DFT results

With r2SCAN meta-GGA, we obtain for β-brass (CuZn) [Pm$\bar{3}$m] ((111) plane strained biaxially by +1%) a density of states within about 0.2 eV of the Fermi level of 0.235 states/eV per atom, a mean Fermi velocity of 13.42 10⁵ m/s, a Drude plasma energy (mean over directions) of 9.914 eV, a Drude plasma energy (in the basal plane) of 9.901 eV, a Drude plasma energy (along c) of 9.940 eV and a resistivity times mean free path, ρλ (mean over directions) of 7.077 10⁻¹⁶ Ω m². Calculations on AlB2-type YB$_2$ ((10$\bar{1}$0) plane strained biaxially by +1.5%) with DFT (PBE) yield a density of states within about 0.2 eV of the Fermi level of 0.330 states/eV per atom and a mean Fermi velocity of 5.998 10⁵ m/s. Calculations on TiGa$_2$ [I4/mmm] (with the lattice vectors of TiAl$_2$) with r2SCAN meta-GGA yield a density of states within about 0.2 eV of the Fermi level of 0.431 states/eV per atom, a mean Fermi velocity of 5.013 10⁵ m/s, a Drude plasma energy (mean over directions) of 4.824 eV, a Drude plasma energy (in the basal plane) of 5.157 eV, a Drude plasma energy (along c) of 4.080 eV and a resistivity times mean free path, ρλ (mean over directions) of 13.42 10⁻¹⁶ Ω m². Calculations on ω-Ti ((0001) plane strained biaxially by -0.5%) with DFT (PBEsol) yield a density of states within about 0.2 eV of the Fermi level of 0.957 states/eV per atom, a mean Fermi velocity of 2.414 10⁵ m/s, a Drude plasma energy (mean over directions) of 3.360 eV, a Drude plasma energy (in the basal plane) of 3.396 eV, a Drude plasma energy (along c) of 3.287 eV and a resistivity times mean free path, ρλ (mean over directions) of 13.35 10⁻¹⁶ Ω m². In experiments on unstrained Ti (P63/mmc), the plasma energy is 2.52 eV (Drude fit by eye to infrared optical constants). With DFT (PBEsol), we obtain for beta-CoAl (under 6 GPa) a density of states within about 0.2 eV of the Fermi level of 0.377 states/eV per atom, a mean Fermi velocity of 3.032 10⁵ m/s, a shear modulus (Hill average) of 130.6 GPa, a Young's modulus (Hill average) of 326.9 GPa, an elastic constant C11 of 338.9 GPa and an elastic constant C12 of 160.2 GPa. In experiments on CoAl (B2, Pm-3m) at ambient pressure, the Young's modulus is 294 GPa. Calculations on TiWGe [R3m] with r2SCAN meta-GGA yield a density of states within about 0.2 eV of the Fermi level of 0.853 states/eV per atom and a mean Fermi velocity of 3.259 10⁵ m/s. With DFT (PBEsol), we obtain for CuAl [Pm-3m] (on the lattice of NiAl) a density of states within about 0.2 eV of the Fermi level of 0.274 states/eV per atom and a mean Fermi velocity of 8.618 10⁵ m/s. With DFT (PBE), we obtain for hcp Cd (applied [0001]–[11$\bar{2}$0] shear of +3%) a density of states within about 0.2 eV of the Fermi level of 0.301 states/eV per atom, a mean Fermi velocity of 11.99 10⁵ m/s, an energy relative to the unstrained cell of 0.112 meV/atom and a shear stress of 0.105 GPa. With r2SCAN meta-GGA, we obtain for LaIrSi$_3$ [I4mm] a density of states within about 0.2 eV of the Fermi level of 0.305 states/eV per atom, a Drude plasma energy (mean over directions) of 4.053 eV, a Drude plasma energy (in the basal plane) of 4.042 eV, a Drude plasma energy (along c) of 4.074 eV, a resistivity times mean free path, ρλ (mean over directions) of 19.27 10⁻¹⁶ Ω m² and a resistivity times mean free path, ρλ (in the basal plane) of 19.86 10⁻¹⁶ Ω m². With DFT (PBE), we obtain for Ni3Si [Pm-3m] (remark: doubtful) a density of states within about 0.2 eV of the Fermi level of 0.477 states/eV per atom. With DFT (PBEsol), we obtain for OsO2 [P42/mnm] a density of states within about 0.2 eV of the Fermi level of 0.483 states/eV per atom, a shear modulus (Hill average) of 94.27 GPa, a Young's modulus (Hill average) of 257.1 GPa, an elastic constant C11 of 332.5 GPa, an elastic constant C12 of 298.8 GPa and an elastic constant C13 of 240.8 GPa. With DFT-LDA, we obtain for rock-salt ScN (uniaxial ε_[110] = +2.4%, ε$_⊥$ = 0) a density of states within about 0.2 eV of the Fermi level of 0.033 states/eV per atom, an energy relative to the unstrained cell of 8.428 meV/atom and a uniaxial stress, positive in tension of 10.14 GPa. With WC, we obtain for LaB$_6$ [Pm$\bar{3}$m] ((001) plane strained biaxially by -1.6%) a density of states within about 0.2 eV of the Fermi level of 0.125 states/eV per atom. Calculations on TaMo3 [P4/mmm] with r2SCAN meta-GGA (remark: doubtful) yield a density of states within about 0.2 eV of the Fermi level of 0.480 states/eV per atom. With optB88-vdW, we obtain for TiTaW2 [P4mm] a density of states within about 0.2 eV of the Fermi level of 1.163 states/eV per atom and a mean Fermi velocity of 4.312 10⁵ m/s. With r2SCAN meta-GGA, we obtain for GaCu$_2$ [I4/mmm] a density of states within about 0.2 eV of the Fermi level of 0.239 states/eV per atom and a mean Fermi velocity of 11.19 10⁵ m/s. Calculations on B2 RhAl [Pm$\bar{3}$m] with rev-vdW-DF2 yield a density of states within about 0.2 eV of the Fermi level of 0.265 states/eV per atom and a mean Fermi velocity of 5.464 10⁵ m/s. With DFT (PBEsol), we obtain for WVN2 [P-6m2] a density of states within about 0.2 eV of the Fermi level of 0.470 states/eV per atom, a mean Fermi velocity of 4.501 10⁵ m/s, a shear modulus (Hill average) of 246.5 GPa, a Young's modulus (Hill average) of 606.7 GPa, an elastic constant C11 of 710.3 GPa and an elastic constant C12 of 180.7 GPa. Calculations on TiTaC$_2$ [P4/mmm] with DFT (PBE) yield a density of states within about 0.2 eV of the Fermi level of 0.295 states/eV per atom and a mean Fermi velocity of 6.975 10⁵ m/s. Calculations on Al2BSb3 [P3m1] with SCAN yield a density of states within about 0.2 eV of the Fermi level of 0.035 states/eV per atom. Calculations on AgCu2Sb [P-6m2] (on the lattice of InCu2Sb) with DFT (PBEsol) yield a density of states within about 0.2 eV of the Fermi level of 0.482 states/eV per atom, a mean Fermi velocity of 8.177 10⁵ m/s, a Drude plasma energy (mean over directions) of 7.312 eV, a Drude plasma energy (in the basal plane) of 7.275 eV, a Drude plasma energy (along c) of 7.384 eV and a resistivity times mean free path, ρλ (mean over directions) of 8.272 10⁻¹⁶ Ω m². Calculations on Li$_2$AuGa [F$\bar{4}$3m] with optB88-vdW yield a density of states within about 0.2 eV of the Fermi level of 0.305 states/eV per atom and a mean Fermi velocity of 10.09 10⁵ m/s. Calculations on NbWMo$_2$ [Fm$\bar{3}$m] with DFT (PBE) yield a density of states within about 0.2 eV of the Fermi level of 0.505 states/eV per atom and a mean Fermi velocity of 6.808 10⁵ m/s. Calculations on SrCd$_2$Ga$_2$ [I4/mmm] with optB88-vdW yield a density of states within about 0.2 eV of the Fermi level of 0.346 states/eV per atom.